Simulation summary

CaFe2O4-type SrIn2O4, (010) biaxial strain, ε = -1% by r2SCAN+D3(BJ) -> calculated direct band gap 2.677 eV; vs observed: SrIn2O4 (Pnma): optical gap 3.8 eV (from a Tauc plot, at an unstated temperature, by diffuse reflectance, on a powder)
CuAgCdGeS2Te2 [C2], on the lattice of CuAgCdSiS2Te2 by HSE06 hybrid DFT -> calculated direct band gap 0.814 eV
Ba2LaNbO6 [C2/m] by HSE06 hybrid DFT -> calculated direct band gap 4.674 eV
rubidium zinc lutetium bromide (RbZnLuBr6) [P312] by r2SCAN+D3(BJ)+SOC -> calculated direct band gap 3.837 eV
Zn5S2SeTe2 [Cm], -1% biaxial strain in the (001) plane by DD-r2SCANH+SOC -> calculated direct band gap 2.244 eV
cadmium mercury zinc telluride (Cd3HgZn2Te6) [P3m1], at 1 gigapascals by HSE06 hybrid DFT -> calculated direct band gap 1.141 eV
ordered Sc0.5In0.5N [P3m1], at 8 gigapascals by DFT-LDA -> calculated direct band gap 1.590 eV
cesium potassium silver oxide (CsKAg2O4) [C2], -3% (001) biaxial strain, out-of-plane dimension fixed by HSE06 hybrid DFT -> calculated direct band gap 3.107 eV
Zr-Fe-Rh-Ga compound ZrFeRhGa [F-43m], at 9 gigapascals by HSE06 hybrid DFT -> calculated direct band gap 0.875 eV
lithium tantalum oxide (LiTaO2) [P6_3/mmc] by DFT (PBEsol) -> calculated direct band gap 1.924 eV
SnGeBi2Te5 [R3m], [1-100] axis strained by +2.4%, remaining dimensions unchanged by HSE06 hybrid DFT -> calculated direct band gap 0.410 eV
scandium indium nitride (Sc2InN3) [P-3m1], at 4 gigapascals by evGW0@PBEsol -> calculated direct band gap 3.324 eV
ZrRuFeSn [F-43m] by HSE06 hybrid DFT -> calculated direct band gap 1.297 eV
BaSbO3 [C2/m], at the lattice parameters of BaBiO3 by HLE17 -> calculated direct band gap 1.964 eV; vs observed: unstrained BaSbO3 (breathing-distorted cubic perovskite, Fm-3m): smallest direct gap 2.54 eV (powder, 300 K, diffuse reflectance spectroscopy)
Cu2ZnGeS2Se2 [Fmm2] by HSE06 hybrid DFT -> calculated direct band gap 1.147 eV; vs observed: Cu2ZnGeS2Se2 (alloy, I-4): band gap 1.69 eV (film, external quantum efficiency edge)
ZnIr2Se4 [Fd-3m] by HSE06 hybrid DFT -> calculated direct band gap 1.725 eV
K2BaMo2O8 [R-3m], +1% uniaxial strain along [1-100] by r2SCAN0 -> calculated direct band gap 7.205 eV
SrNiSO6 [P312] by HISS+SOC -> calculated direct band gap 3.984 eV, Voigt–Reuss–Hill shear modulus 76.78 GPa, Hill-averaged Young's modulus 196.4 GPa, single-crystal elastic constant C11 332.2 GPa, single-crystal elastic constant C12 118.4 GPa, single-crystal elastic constant C13 71.40 GPa
BeAg2GeTe3Se [P1], +1.5% biaxial strain in the (001) plane by DD-RSH-CAM -> calculated direct band gap 1.387 eV
rubidium lithium zinc oxide (RbLiZnO2) [P3m1] by HSE06 hybrid DFT -> calculated direct band gap 3.381 eV
LiSrP [P-6m2] by rSCAN -> calculated direct band gap 1.492 eV
fluorite-type BaF2, initial structure: fluorite by HSE06 hybrid DFT -> calculated direct band gap 8.859 eV; vs observed: smallest direct gap 11.0 eV (fluorite, single crystal, Γ15-Γ1 interband transition, above exciton peak, reflection spectra)
AgAuCuVTe4 [P222] by HSE06 hybrid DFT -> calculated direct band gap 1.216 eV
CdInGaSe2Te2 [C2] by HSE06 hybrid DFT -> calculated direct band gap 1.771 eV
cesium beryllium phosphide (CsBe4P3) [P4/mmm], +1% [100] uniaxial strain by DD-r2SCANH -> calculated direct band gap 1.740 eV
potassium magnesium antimonide (KMg4Sb3) [P4/mmm] by DFT (PBEsol) -> calculated direct band gap 0.950 eV
Y2C3N6 [C2/m], (001) biaxial strain, ε = -1.2% by N12 -> calculated direct band gap 2.672 eV
barium strontium scandium selenide (BaSrSc2Se6) [Cm] by HSE06 hybrid DFT -> calculated direct band gap 2.709 eV
MgAl2O4 spinel, -2.4% (111) biaxial strain, out-of-plane dimension fixed by DFT-LDA -> calculated direct band gap 5.733 eV
silver aluminum telluride (AgAlTe2) [R-3m] by DFT (PBEsol) -> calculated direct band gap 0.966 eV; vs observed: AgAlTe2 (I-42d): band gap 2.27 eV
Ca2Ti2SnSiO10 [C2], +2.25% (010) biaxial strain, out-of-plane dimension fixed by HSE06 hybrid DFT -> calculated direct band gap 4.372 eV, strain energy per atom 9.291 meV atom⁻¹, average of the two in-plane principal stresses (tension taken as positive) 5.072 GPa
lithium calcium phosphide (LiCaP) [P-6m2] by HSE06 hybrid DFT -> calculated direct band gap 2.112 eV